Computed values

Rb2Ag2SeTe [P-6m2] (-3% biaxial strain in the (10-10) plane) was studied in r2SCAN meta-GGA, where its lowest Γ-point phonon frequency excluding acoustic modes (imaginary reported as negative) equals 42.18 cm⁻¹.

Within GGA-PBEsol, SrCoCu2O4 [P4/mmm] is found to have a total magnetic moment per atom of 0.2 μ_B/atom.

SbAsN6 [R3] (+1.5% uniaxial deformation along [11-20], cell otherwise fixed) was studied in HSE06 hybrid DFT, where its computed energy gap equals 1.5 eV.

Within r2SCAN+rVV10, L12 FePd3 [Pm-3m] (pressure: 10 GPa) is found to have a total magnetic moment per atom of 1.1 μ_B/atom. Experiment gives FePd3 (Pm-3m) at ambient pressure a saturation moment per atom of 1.1 μB (magnetic induction).

Ag3Al [Cmmm] (constrained to the Zn3Al lattice) was studied in r2SCAN meta-GGA (remark: doubtful), where its mean Fermi velocity ⟨vF⟩ equals 10.60 10⁵ m/s.

Within GGA-PBEsol, CuAuAgIn [I-4m2] is found to have a lowest Γ-point phonon frequency excluding acoustic modes (imaginary reported as negative) of 91.44 cm⁻¹.

Within r2SCAN meta-GGA, Gd2Si2O7 [C2/m] ((100) biaxial strain, ε = +0.75%) is found to have a lowest Γ-point phonon frequency excluding acoustic modes (imaginary reported as negative) of 76.51 cm⁻¹.

Ca2Co4B4ON [Cmmm] (-2.4% [100] uniaxial strain) was studied in GGA-PBEsol, where its cell volume per atom equals 10 A^3/atom.